- LiAgAl<sub>2</sub>Sn<sub>2</sub>Se<sub>8</sub> [Imm2, orthorhombic], under uniaxial strain of +1.5% in the [001] direction, other dimensions fixed: PBEsol+D3(BJ) (remark: doubtful: the gap is so narrow that the bands may be crossed or inverted) calculated VBM–CBM gap 0.14 eV
- MnRh<sub>2</sub>S<sub>4</sub> [Fd-3m, cubic]: LDA (VWN) calculated VBM–CBM gap 0.48 eV
- C<sub>10</sub>H<sub>6</sub>Cl<sub>2</sub>N<sub>2</sub>O<sub>4</sub> [P-1, triclinic], biaxially strained by +2% in the (001) plane, cell otherwise fixed: r2SCAN+D3(BJ) calculated VBM–CBM gap 1.57 eV
- Ge<sub>2</sub>Si [I4/mmm, tetragonal], starting model isostructural with MoSi<sub>2</sub>: hybrid DFT (HSE06) calculated VBM–CBM gap 0.00 eV
- C<sub>6</sub>H<sub>6</sub>O<sub>7</sub> [P2<sub>1</sub>2<sub>1</sub>2<sub>1</sub>, orthorhombic], at a pressure of 0.5 GPa: HSE06+D3(BJ) calculated VBM–CBM gap 6.26 eV
- InGa6N4As3 [R3m], +1% biaxial strain in the (0001) plane: DFT-PBEsol calculated VBM–CBM gap 0.00 eV
- PdNi<sub>7</sub> [P-6m2, hexagonal]: HISS calculated VBM–CBM gap 0.00 eV
- ordered CuInSe<sub>1.75</sub>S<sub>0.25</sub> [Imm2, orthorhombic]: sX-LDA calculated VBM–CBM gap 0.79 eV
- Pb<sub>2</sub>GeO<sub>4</sub> [Pnma, orthorhombic], fixed Pb<sub>2</sub>SiO<sub>4</sub> cell: SCAN+rVV10 calculated VBM–CBM gap 3.11 eV
- ordered Cd<sub>0.4</sub>Zn<sub>0.6</sub>Se [I-4m2, tetragonal], under biaxial strain of +1.2% in the (001) plane: DFT-PBEsol calculated VBM–CBM gap 0.81 eV
- Pt2Ge3Se5 [R-3m], at 3 GPa: hybrid DFT (HSE06) calculated VBM–CBM gap 0.00 eV
- PdAs<sub>2</sub>O<sub>6</sub> [P-31m, trigonal], biaxially strained by +1% in the (10-10) plane, cell otherwise fixed: DFT-PBEsol calculated VBM–CBM gap 0.00 eV
- SrY<sub>3</sub>Mg<sub>4</sub> [P4/mmm, tetragonal], fixed SrCa<sub>3</sub>Mg<sub>4</sub> cell: HISS calculated VBM–CBM gap 0.00 eV
- CrFe<sub>5</sub>Pd<sub>2</sub> [I4/mmm, tetragonal]: DFT (r2SCAN) calculated VBM–CBM gap 0.00 eV
- AuSn<sub>4</sub>InSb<sub>4</sub> [P2, monoclinic], at a pressure of 4.5 GPa: hybrid DFT (HSE06) calculated VBM–CBM gap 0.00 eV
- AgCrP<sub>2</sub>S<sub>6</sub> [P2/c, monoclinic], -2.4% [001] uniaxial strain: HSE12s (remark: not the ground state) calculated VBM–CBM gap 2.23 eV [lab value: unstrained AgCrP2S6 (P2/c): optical gap 1.32 eV (300 K, absorption onset from transmission and reflection)]